{"formula": "KNiHf2F11", "sg": "C2/m, No. 12", "xc": "PBE+U", "maximum site-projected spin moment [μ_B]": 1.860}
{"formula": "Fe6GaBi", "sg": "P-6m2, No. 187", "case": "no spin", "xc": "PW91", "density of states within about 0.2 eV of the Fermi energy [states/eV per atom]": 2.563}
{"formula": "AuZn3", "sg": "P-6m2, No. 187", "observed": "AuZn3 (Pm-3n): volume 15.43 Å³/atom (diffraction)", "xc": "WC", "V/N [Å3/atom]": 14.8}
{"formula": "IrPt3GeSi3", "sg": "R3, No. 146", "case": "at 4.5 GPa", "xc": "GGA-PBEsol", "a [angstrom]": 6.815, "unit-cell edge length c [angstrom]": 8.511, "calculated density [g cm⁻³]": 13.60, "⟨dNN⟩ [angstrom]": 2.439, "Pt-site bond length averaged over the 13 nearest neighbours [angstrom]": 2.818}
{"formula": "ordered Zn3P1.5As0.5", "sg": "R-3m, No. 166", "xc": "r2SCAN meta-GGA", "density of states within about 0.2 eV of the Fermi energy [states/eV per atom]": 0.103}
{"formula": "CaCu5-type YNi5", "case": "+3% biaxial strain in the (0001) plane, other dimensions held", "xc": "MACE-MPA-0 (machine-learned potential)", "ΔE vs. the undeformed cell [meV/atom]": 24.11, "average of the two in-plane principal stresses (tension taken as positive) [GPa]": 8.647}
{"formula": "HgZnBiBr", "sg": "P3m1, No. 156", "xc": "GGA-PBE", "calculated density [g cm⁻³]": 6.497, "⟨dNN⟩ [angstrom]": 2.740, "a [angstrom]": 4.692, "unit-cell edge length c [angstrom]": 7.439, "Br-site bond length averaged over the 4 nearest neighbours [angstrom]": 3.028}
{"formula": "MnGe4Se2Te3", "sg": "I4mm, No. 107", "xc": "GGA-PBE", "maximum site-projected spin moment [μ_B]": 4.236}
{"formula": "BiTaO4", "sg": "Cmmm, No. 65", "observed": "BiTaO4 (Pnna): volume 13.72 Å³/atom (diffraction)", "xc": "GGA-PBEsol", "V/N [Å3/atom]": 14.1}
{"formula": "NiPdIn2", "sg": "C2/m, No. 12", "xc": "PET-OMat-S (machine-learned potential)", "Hill-averaged shear modulus GH [GPa]": 42.65, "E_VRH [GPa]": 112.3, "VRH Poisson's ratio": 0.317, "longitudinal wave velocity of the polycrystalline aggregate [km/s]": 4.335, "aggregate shear-wave velocity VS [km/s]": 2.244, "θD from the mean sound velocity [K]": 278.6}
{"formula": "ordered ZnS0.8Se0.2", "sg": "R3m, No. 160", "case": "+2% uniaxial strain along [0001]", "xc": "revTPSS", "calculated band gap [eV]": 1.68}
{"formula": "MoCo2", "sg": "P6_3/mmc, No. 194", "xc": "PET-OMat-S (machine-learned potential)", "C44 [GPa]": 97.25, "VRH Poisson's ratio": 0.268, "longitudinal wave velocity of the polycrystalline aggregate [km/s]": 5.896, "aggregate shear-wave velocity VS [km/s]": 3.318, "θD from the mean sound velocity [K]": 480.0}
{"formula": "InFeO3", "sg": "R3c, No. 161", "case": "no spin", "xc": "DFT-LDA", "calculated band gap [eV]": 0.00}
{"formula": "SrRuO3", "sg": "Imma", "case": "-3% biaxial strain in the (001) plane", "observed": "unstrained SrRuO3 (orthorhombic distorted perovskite (GdFeO3 type), Pnma): saturation moment per atom 0.28 μB (high-field magnetization)", "xc": "GGA-PBEsol", "magnetization M [μB per atom]": 0.33}
{"formula": "ordered ZnS0.5Se0.5", "sg": "P3m1, No. 156", "xc": "HSE06 hybrid DFT", "calculated direct gap Eg,dir [eV]": 2.714}
{"formula": "Pb2ZnSSe2", "sg": "I-4m2, No. 119", "case": "on the lattice of Cd2ZnSSe2", "xc": "PBEsol0", "calculated direct gap Eg,dir [eV]": 1.246}
{"formula": "RuPd2Co3Si3", "sg": "Amm2, No. 38", "xc": "PET-OMat-S (machine-learned potential)", "remark": "without LO-TO splitting", "ω_max(Γ) [cm^-1]": 405}
{"formula": "Mg4MnO5", "sg": "R-3m", "case": "+0.8% uniaxial strain along [0001]", "xc": "PBE+U", "magnetization M [μB per atom]": 0.50}
{"formula": "alpha-quartz SiO2", "observed": "bulk modulus 36.6 GPa (quartz)", "xc": "GGA-PBEsol", "bulk modulus K [GPa]": 32}
{"formula": "Tl2PbSnIBr5", "sg": "Pmmm, No. 47", "xc": "MACE-MPA-0 (machine-learned potential)", "V/N [Å3/atom]": 43.0}
{"formula": "HfS2", "case": "freestanding sheet, -1.5% biaxial strain in its plane", "xc": "PET-OMat-S (machine-learned potential)", "remark": "without LO-TO splitting", "ω_max(Γ) [cm^-1]": 322}
{"formula": "Y2TaNbO8", "sg": "C2, No. 5", "case": "-1.5% uniaxial strain along [001]", "xc": "MACE-MPA-0 (machine-learned potential)", "V/N [Å3/atom]": 12.7}
{"formula": "Bi2Te2Se", "sg": "R3m, No. 160", "case": "+0.8% uniaxial strain along [1-100]", "observed": "unstrained Bi2Te2Se (kawazulite, R-3m): density 7.5 g/cm³", "xc": "PBE+D3(BJ)", "a [angstrom]": 4.332, "unit-cell edge length c [angstrom]": 29.42, "calculated density [g cm⁻³]": 7.874, "⟨dNN⟩ [angstrom]": 3.024, "minimum distance from Bi to its nearest neighbors [angstrom]": 2.908, "longest Bi bond length in the first coordination shell [angstrom]": 3.268}
{"formula": "stannite Cu2HgGeS4", "sg": "I-42m, No. 121", "xc": "GGA-PBEsol", "remark": "without LO-TO splitting", "ω_max(Γ) [cm^-1]": 367}
{"formula": "Zn3S2Se", "sg": "R3, No. 146", "xc": "r2SCAN meta-GGA", "V/N [Å3/atom]": 20.6}
{"formula": "MgZn3O4", "sg": "R-3m", "xc": "GGA-PBE", "Hill-averaged shear modulus GH [GPa]": 67.63, "E_VRH [GPa]": 178.0, "C11 [GPa]": 272.3, "C12 [GPa]": 112.3, "C13 [GPa]": 98.20}
{"formula": "Hf5NbC3N3", "sg": "P3m1, No. 156", "xc": "rSCAN", "density of states within about 0.4 eV of the Fermi energy [states/eV per atom]": 0.243}
{"formula": "GaAlNP", "sg": "P3m1, No. 156", "case": "+1% uniaxial strain along [0001]", "xc": "GGA-PBEsol", "a [angstrom]": 3.450, "unit-cell edge length c [angstrom]": 5.866, "calculated density [g cm⁻³]": 3.891, "⟨dNN⟩ [angstrom]": 2.063, "minimum distance from Al to its nearest neighbors [angstrom]": 2.043, "longest Al bond length in the first coordination shell [angstrom]": 2.043}
{"formula": "In2ScAlO6", "sg": "Cm, No. 8", "case": "-3% uniaxial strain along [100], other dimensions held", "xc": "GGA-PBE", "remark": "doubtful", "hole effective mass mh* harmonically averaged over directions [mₑ]": 2.992}
{"formula": "δ-TiH2", "sg": "Fm-3m", "case": "+1.2% uniaxial strain along [111]", "observed": "unstrained TiH2 (Fm-3m): a = 4.465 Å (diffraction); unstrained TiH2 (fcc, Fm-3m): density 3.752 g/cm³", "xc": "r2SCAN meta-GGA", "a [angstrom]": 4.405, "calculated density [g cm⁻³]": 3.877, "⟨dNN⟩ [angstrom]": 1.904, "minimum distance from Ti to its nearest neighbors [angstrom]": 1.904, "longest Ti bond length in the first coordination shell [angstrom]": 1.919, "average strain perpendicular to the loading direction [%]": -0.748}
{"formula": "L12 Ni3Fe", "sg": "Pm-3m, No. 221", "case": "at 2.5 GPa", "xc": "GGA-PBEsol", "softest optical mode frequency at q = 0 (negative if unstable) [cm^-1]": 213.9}
{"formula": "Ba2CaTeO6", "sg": "Fm-3m, No. 225", "xc": "PET-OMat-S (machine-learned potential)", "bulk modulus K [GPa]": 104}